Computed values

We ran MACE-MPA-0 (machine-learned potential) on Al6C3N2 (R-3m, rhombohedral) (P = 3 GPa) and found that its volume is 11.4 Å³/atom. Experiment gives Al6C3N2 (R-3m) at ambient pressure a volume of 11.08 Å³/atom (diffraction). We ran HSE06 on LaInS2 (R-3m, rhombohedral) (+3% (0001) biaxial strain) and found that its calculated band gap is 2.21 eV.